First-principles data

r2SCAN meta-GGA run on KLaCr2O6 [P4/mmm] finished: volume = 11.2 Å³ per atom
r2SCAN meta-GGA run on zinc-blende CdTe [F-43m] finished: volume = 35.3 Å³ per atom [expt.: volume 34.01 Å³/atom (diffraction)]
DFT (PBEsol) run on Hf1 N1 Zr1 [Cmmm, no. 65], uniaxial [010] strain of +1% finished: volume = 15.5 Å³ per atom
DFT (PBE) run on Al1 B2 Sb3 [Imm2, no. 44] finished: volume = 21.8 Å³ per atom
PET-OMat-S (machine-learned potential) run on N3 Ta1 V1 W1 [Amm2, no. 38], uniaxial [001] strain of -1.2% finished: volume = 10.0 Å³ per atom
PET-OMat-S (machine-learned potential) run on stishovite (SiO2) [P42/mnm, no. 136], uniaxial [100] strain of -1.5% finished: volume = 8.0 Å³ per atom [expt.: unstrained SiO2 (P42/mnm): volume 7.75 Å³/atom (diffraction)]
PBE+D3(BJ) run on rhombohedral Sb2Se3 [R-3m] finished: volume = 26.3 Å³ per atom [expt.: Sb2Se3 (Pnma): volume 26.92 Å³/atom (diffraction)]
DFT (PBE) run on Cd2 Se1 Te1 [P3m1, no. 156] finished: volume = 33.0 Å³ per atom
r2SCAN meta-GGA run on Al3 Ga1 N4 [P3m1, no. 156] finished: volume = 10.7 Å³ per atom
DFT (PBEsol) run on C1 Ge2 Si3 [Imm2, no. 44], under biaxial strain of +4.5% in the (001) plane finished: volume = 17.8 Å³ per atom
GFN1-xTB (tight binding) run on Ga1 In2 P3 [P3m1, no. 156], uniaxial [0001] strain of +1.5% finished: volume = 25.0 Å³ per atom
DFT-LDA run on Al1 As1 Ga1 N1 [Pmm2, no. 25], uniaxial [100] strain of -0.75% finished: volume = 15.6 Å³ per atom
DFT (PBE) run on Ge1 O2 [C2221, no. 20] finished: volume = 17.0 Å³ per atom [expt.: Ge1 O2 (P42/mnm): volume 9.26 Å³/atom (diffraction)]
PET-OMAD-S+D3(BJ) (machine-learned potential) run on Hf3TiS8 [P2/m] finished: volume = 19.4 Å³ per atom
MACE-MPA-0 (machine-learned potential) run on Ge1 O8 Si2 Sn1 [Cmm2, no. 35], under biaxial strain of -1% in the (001) plane finished: volume = 9.4 Å³ per atom
rigid-ion Morse (force field) run on ZrSi2O6 [C222], at 1.5 GPa finished: volume = 17.5 Å³ per atom
BLYP run on Au1 Ni2 Sb1 [Fm-3m, no. 225] finished: volume = 16.4 Å³ per atom
DFT (PBE) run on calcite-type InBO3 [R-3c] finished: volume = 10.9 Å³ per atom [expt.: volume 10.36 Å³/atom (296 K, diffraction)]
PBE+U run on O14 Sn1 V3 Y4 [R-3m, no. 166] finished: volume = 12.1 Å³ per atom
PET-MAD-S 1.6+D3(BJ) (machine-learned potential) run on O2 Ti1 [P3121, no. 152], uniaxial [0001] strain of -1% finished: volume = 19.6 Å³ per atom [expt.: unstrained O2 Ti1 (P42/mnm): volume 10.39 Å³/atom (300 K, diffraction)]
DFT (PBEsol) run on Zr3Si3N8 [R3], +2.4% biaxial strain in the (0001) plane finished: volume = 12.1 Å³ per atom
DFT (PBEsol) run on Hf3 N4 Zr3 [Cm, no. 8], uniaxial [001] strain of -2% finished: volume = 13.7 Å³ per atom
PET-MAD-S 1.6 (machine-learned potential) run on ScTiN2 [Pmmn] finished: volume = 10.4 Å³ per atom
DFT-LDA run on In2 N1 P1 [P-4m2, no. 115] finished: volume = 19.5 Å³ per atom